According to HSE06 hybrid DFT, CaTiF₅ in C2/c has a magnetization M of 0.14 μ_B/atom.

At the DFT (PBEsol) level, MnCuZn₆ in P4/mmm ((001) biaxial strain, ε∥ = +2%, ε⊥ = 0) (remark: doubtful: it relaxed to a cell whose proportions differ from the given one's by over 8%) shows an electronic DOS in a window of about ±0.2 eV centered on the Fermi energy of 0.393 states/eV per atom, a spin polarization ratio near the Fermi energy of -31.43 %, a maximum spin magnetic moment on a single atom of 3.081 μB, a strain energy per atom of 7.414 meV atom⁻¹ and a ⟨σ∥⟩ (tension positive) of 4.248 GPa.

At the DFT (PBEsol) level, Mg₃ZnS₂Te₂ in C2 shows a bulk modulus of 49 GPa.

According to MS0, HfOSe in P4/nmm has a volume of 14.4 A^3/atom.

According to r2SCAN meta-GGA, SrAuCuSi2 in I-4m2 (+1.6% uniaxial strain along [001]) has a cell parameter a of 4.261 angstrom, a length of lattice vector c of 10.28 angstrom, a volumetric mass density of 7.193 g/cm³, a mean nearest-neighbour (NN) spacing of 2.631 angstrom, a shortest Sr–X distance (X in the first shell) of 3.249 angstrom and a distance from Sr to its farthest first-shell neighbor of 3.338 angstrom.

According to r2SCAN meta-GGA, Be₄S₃O in P4̄3m has a ΔEf of -1.48 eV/atom.

At the r2SCAN+D3(BJ) level, GeAsSe in Pnna shows a cell parameter a of 5.082 angstrom, a lattice parameter b of 10.18 angstrom, a length of lattice vector c of 11.91 angstrom, a volumetric mass density of 4.883 g/cm³, a mean nearest-neighbour (NN) spacing of 2.391 angstrom and a shortest Se–X distance (X in the first shell) of 2.355 angstrom. In the lab, it shows a = 5.062, b = 10.117, c = 11.687 Å (diffraction, on the paper's own axes) and a density of 5.03 g/cm³ (X-ray density, X-ray diffraction).

According to HSE06 hybrid DFT, Sc3RuAl2 in P4/mmm has a volume of 18.2 A^3/atom.

At the r2SCAN meta-GGA level, Mg₄TeO₇ in R3 (remark: doubtful: the cell and its end members may not have kept one structure) shows a ΔE_mix vs. Pa3̄ MgO₂ and Pa3̄ MgTe₂ of 265.6 meV atom⁻¹.

According to OFR2, WC-type TaC in P-6m2 has a volume of 11.5 A^3/atom. In the lab, TaC (Fm-3m) shows a volume of 11.04 Å³/atom (diffraction).

At the PBEsol+D3 level, Na₂PbSnCl₆ in R3 shows an elastic stiffness coefficient c13 of 17.27 GPa, an elastic stiffness coefficient c33 of 19.06 GPa, an elastic stiffness coefficient c44 of 6.21 GPa, an isotropic Poisson ratio (VRH) of 0.383, a longitudinal wave velocity of the polycrystalline aggregate of 2.796 km/s and a transverse wave speed cT in a polycrystalline solid of 1.219 km/s.

According to TM, MgIn₃O in Pm3̄m has an electronic DOS in a window of about ±0.2 eV centered on the Fermi energy of 0.470 states/eV per atom.